| compound | symmetry | system | lab value | functional | remark | top optical phonon [cm-1] |
|---|---|---|---|---|---|---|
| delafossite YCuO$_{2}$ | No. 166 | - | - | SevenNet-0 (machine-learned potential) | without LO-TO splitting | 689 |
| BaCd$_{2}$P$_{2}$ | No. 164 | (0001)-plane biaxial strain: +0.8% | unstrained BaCd2P2 (P-3m1): highest zone-centre phonon 262 cm⁻¹ (powder, Raman) | GGA-PBE | without LO-TO splitting | 243 |
| rock-salt TiN | No. 225 | +1% axial strain in the [110] direction | - | GFN1-xTB (tight binding) | without LO-TO splitting | 296 |
| InC | No. 225 | - | - | GGA-PBEsol | without LO-TO splitting | 356 |